ordered MgS0.5Se0.5 (space group #156)
functional: PBE
total (electronic + ionic) dielectric constant: 7.1

CuAlO2 (space group #194), on the lattice of CuGaO2
functional: PBEsol
total (electronic + ionic) dielectric constant: 10.1
observed: unstrained CuAlO2 (R-3m): static permittivity 9.3 (single crystal, in the basal plane, infrared reflectance and fringe fit)

zircon-type ScPO4 (space group I41/amd)
functional: PBE
total (electronic + ionic) dielectric constant: 12.3

ordered BaZr0.5Ti0.5O3 (space group #225), +0.5% biaxial strain in the (001) plane
functional: PBEsol
total (electronic + ionic) dielectric constant: 130.5

ordered In0.25Sc0.25Al0.5N (space group #156)
functional: PBE
total (electronic + ionic) dielectric constant: 11.4

Sr2ZnN2 (space group I4/mmm), +2% biaxial strain in the (100) plane, other dimensions held
functional: PBEsol
remark: doubtful
total (electronic + ionic) dielectric constant: 18.9

BaCdPF (space group #129), +4.5% biaxial strain in the (001) plane, other dimensions held
functional: LDA
remark: doubtful
total (electronic + ionic) dielectric constant: 24.9

ordered Sc0.5In0.5N (space group #166), +3% uniaxial strain along [0001], other dimensions held
functional: PBE
total (electronic + ionic) dielectric constant: 62.5

TiSi3O8 (space group #12)
functional: r²SCAN
total (electronic + ionic) dielectric constant: 22.9

greenockite (CdS)
functional: PBE
remark: doubtful
total (electronic + ionic) dielectric constant: 10.0
observed: static permittivity 8.9 (300 K)

2H-WSSe, +3% shear strain between [1-100] and [11-20]
functional: PBE+D3(BJ)
total (electronic + ionic) dielectric constant: 12.6

wurtzite MgO (space group P63mc), -0.8% uniaxial strain along [11-20]
functional: PBEsol
total (electronic + ionic) dielectric constant: 6.0
observed: unstrained MgO (phase not stated): static permittivity 9.8 (single crystal, 80 K, at 8 GHz)

ordered Sc0.25Al0.75N (space group #221)
functional: PBE
total (electronic + ionic) dielectric constant: 38.2
observed: Sc0.25Al0.75N (alloy, wurtzite, P63mc): static permittivity 22 (film, along c, 300 K, capacitance-voltage)

ordered Zr0.5Hf0.5O2 (space group #166), on the lattice of ZrTiO4
functional: PBEsol
total (electronic + ionic) dielectric constant: 25.8
observed: Zr0.5Hf0.5O2 (alloy, mixed orthorhombic/tetragonal): static permittivity 36 (298 K, 10 nm ALD film, oxygen-rich (10 s ozone dose), 1 kHz, zero bias, small-signal capacitance)

MgScAlO4 (space group #160), +1.5% biaxial strain in the (0001) plane, other dimensions held
functional: PBE
total (electronic + ionic) dielectric constant: 15.2

NaYO2 (space group #166)
functional: PBE
total (electronic + ionic) dielectric constant: 15.5

Al3PAs2 (space group #119)
functional: PBE
total (electronic + ionic) dielectric constant: 11.2

wurtzite AlN (space group P63mc), on the lattice of GaN
functional: PBE
total (electronic + ionic) dielectric constant: 10.0
observed: unstrained AlN (P63mc): static permittivity 8.9 (at 1 GHz)

ordered InGa0.5Al0.5O3 (space group #187), +2.4% biaxial strain in the (0001) plane
functional: PBEsol
total (electronic + ionic) dielectric constant: 12.3

Cs2ClBr (space group Fm-3m)
functional: PBEsol
total (electronic + ionic) dielectric constant: 8.6

hexagonal La2O2S, +2.4% biaxial strain in the (11-20) plane
functional: PBEsol
total (electronic + ionic) dielectric constant: 17.7

MgInAlO4 (space group #160)
functional: PBEsol
total (electronic + ionic) dielectric constant: 8.9

zinc-blende BeSe (space group #216), -2% uniaxial strain along [110]
functional: PBEsol
total (electronic + ionic) dielectric constant: 7.7

CuAu-ordered Ga0.5Al0.5N
functional: PBEsol
total (electronic + ionic) dielectric constant: 9.3

LaAgO2 (space group #166)
functional: PBE
total (electronic + ionic) dielectric constant: 12.5

TiSi2C3 (space group #119)
functional: r²SCAN
remark: doubtful
total (electronic + ionic) dielectric constant: 14.9

ordered AlAs0.25Sb0.75 (space group #121), -1.2% biaxial strain in the (001) plane
functional: PBEsol
remark: doubtful
total (electronic + ionic) dielectric constant: 12.9

MgCdS2 (space group I-42d)
functional: PBEsol
total (electronic + ionic) dielectric constant: 7.9

Ga2Al2GeO8 (space group #12), on the lattice of Ga2Al2SiO8
functional: r²SCAN
total (electronic + ionic) dielectric constant: 8.7

calcite-type GaBO3 (space group #167)
functional: PBEsol
total (electronic + ionic) dielectric constant: 10.6

ordered Mg0.75Cd0.25O (space group #221), -1% biaxial strain in the (110) plane
functional: PBEsol
total (electronic + ionic) dielectric constant: 17.4

wurtzite AlP (space group P63mc), at 1 GPa
functional: PBEsol
total (electronic + ionic) dielectric constant: 10.6
observed: AlP (zincblende, F-43m) at ambient pressure: static permittivity 9.8